Calculations on tricalcium divanadate (space group R-3c) with DFT-r2SCAN yield a bulk modulus of 92 GPa. As measured, Ca3V2O8 (trigonal whitlockite-related, R3c) has a bulk modulus of 69 GPa (296 K, high-pressure synchrotron powder XRD). With r²SCAN+rVV10, we obtain for Rb4Ag2H3I4F5 (space group P1) a bulk modulus of 17 GPa. Calculations on Bi35CdIn35O (space group Pm) with r²SCAN+rVV10 yield a bulk modulus of 34 GPa. Calculations on NbO3Sr (space group P-1) with DFT-r2SCAN yield a bulk modulus of 117 GPa. Calculations on AsBa3Bi (space group P2_1/c) with r²SCAN+rVV10 yield a bulk modulus of 25 GPa. Calculations on LuPdSc (space group C2/m) with DFT-r2SCAN yield a bulk modulus of 89 GPa. With r²SCAN+rVV10, we obtain for Ga2Mg29Te32 (space group P-42m) a bulk modulus of 35 GPa. Calculations on AcBrS (space group R-3m) with DFT-r2SCAN yield a bulk modulus of 37 GPa. Calculations on Co4HfSi2 (space group P4_2/mnm) with DFT-r2SCAN yield a bulk modulus of 187 GPa. With DFT-r2SCAN, we obtain for BaLa2Si28N40 (space group P1) a bulk modulus of 169 GPa. With DFT-r2SCAN, we obtain for Si8Ti15V (space group P-3m1) a bulk modulus of 151 GPa. With DFT-r2SCAN, we obtain for TaNi13Pd2Al4 (space group P4/m) a bulk modulus of 207 GPa. With r²SCAN+rVV10, we obtain for Ba3Pd2O4Br2 (space group I4/mmm) a bulk modulus of 63 GPa. With DFT-r2SCAN, we obtain for P2S8Zn3 (space group P-4n2) a bulk modulus of 41 GPa. Calculations on C3Ta2V (space group C2/m) with DFT-r2SCAN yield a bulk modulus of 295 GPa. Calculations on LuCoGeO5 (space group Pbam) with DFT-r2SCAN yield a bulk modulus of 206 GPa. With r²SCAN+rVV10, we obtain for Ba2GePdSi2 (space group P2_1) a bulk modulus of 59 GPa. With DFT-r2SCAN, we obtain for KBC7 (space group P6/mmm) a bulk modulus of 101 GPa. With r²SCAN+rVV10, we obtain for AlInO4Zn (space group P2/m) a bulk modulus of 189 GPa. Calculations on CSi3Sr2Th3 (space group P6_3/mcm) with DFT-r2SCAN yield a bulk modulus of 66 GPa. Calculations on Al3As6Ga2In (space group P31m) with DFT-r2SCAN yield a bulk modulus of 71 GPa. With DFT-r2SCAN, we obtain for ReCo3Ni2 (space group P-62m) a bulk modulus of 257 GPa. Calculations on Nb7V8O28(PO4) (space group P1) with r²SCAN+U yield a bulk modulus of 194 GPa. Calculations on Be4ZrN4 (space group Cmcm) with DFT-r2SCAN yield a bulk modulus of 204 GPa.